{"compound": "FePt6Au", "space_group": "P4/mmm", "method": "SCAN", "net magnetic moment [μB/atom]": 0.61}
{"compound": "CrTe", "space_group": "I-4m2", "method": "PBEsol+DMFT", "remark": "not the ground state", "largest lasting moment of a d shell in the paramagnet [μB]": 4.094, "largest instantaneous moment of a d shell [μB]": 4.206}
{"compound": "Heusler FeCo2Ga", "system": "(001) in-plane biaxial strain of +0.8%", "observed": "unstrained FeCo2Ga (Fm-3m): volume 11.80 Å³/atom (diffraction)", "method": "mBEEF", "volume [Å³/atom]": 11.4}
{"compound": "MgHf2Pt4Zn", "space_group": "R-3m", "method": "MS-PBEl", "remark": "doubtful: it includes the strain energy of another functional's geometry", "formation energy [eV/atom]": -0.96}
{"compound": "NaCl-type LiH", "observed": "volume 8.45 Å³/atom (diffraction)", "method": "GGA-PBEsol", "volume [Å³/atom]": 7.8}
{"compound": "BaLa2O4", "space_group": "Cmcm", "method": "vdW-DF2", "hole mass (harmonic mean over directions) [m_e]": 1.848}
{"compound": "Sc3GaSe3S3", "space_group": "R3", "method": "MACE-MPA-0 (machine-learned potential)", "elastic constant C44 [GPa]": 26.68, "Poisson's ratio (Hill average)": 0.324, "longitudinal speed of sound in a polycrystal [km/s]": 5.048, "transverse speed of sound in a polycrystal [km/s]": 2.577, "elastic Debye temperature [K]": 305.7}
{"compound": "Co2NiCu2", "space_group": "R-3m", "method": "SevenNet-0 (machine-learned potential)", "volume [Å³/atom]": 11.3}
{"compound": "NaInHfF6", "space_group": "P312", "system": "+3% biaxial strain in the (10-10) plane, other dimensions held", "method": "PET-MAD-S 1.6 (machine-learned potential)", "energy relative to the unstrained cell [meV/atom]": 4.858, "mean in-plane stress, positive in tension [GPa]": 1.250}
{"compound": "GaAl6Sb4As3", "space_group": "R3m", "system": "(0001) in-plane biaxial strain of +3%", "method": "TM", "calculated smallest direct gap [eV]": 0.353}
{"compound": "KLiSn4Br10", "space_group": "I422", "method": "r²SCAN", "density [g/cm³]": 4.388, "mean distance to the nearest neighbour [Å]": 2.866, "lattice constant a [Å]": 8.257, "lattice constant c [Å]": 14.65, "mean distance from the Br site to its first shell of neighbours [Å]": 2.959}
{"compound": "BaAg2Ge3", "space_group": "P6/mmm", "method": "r²SCAN", "density of states within about 0.2 eV of the Fermi level [states/eV per atom]": 0.421}
{"compound": "Ba4Se3", "space_group": "R-3m", "method": "HSE", "calculated band gap [eV]": 0.00}
{"compound": "B6NP5", "space_group": "Pmm2", "method": "PET-OMat-S (machine-learned potential)", "volume [Å³/atom]": 10.7}
{"compound": "CsAgC2", "space_group": "P4_2/mmc", "method": "r²SCAN+D3(BJ)", "volume [Å³/atom]": 29.4}
{"compound": "NaWF6", "space_group": "Fm-3m", "method": "r²SCAN", "volume [Å³/atom]": 17.9}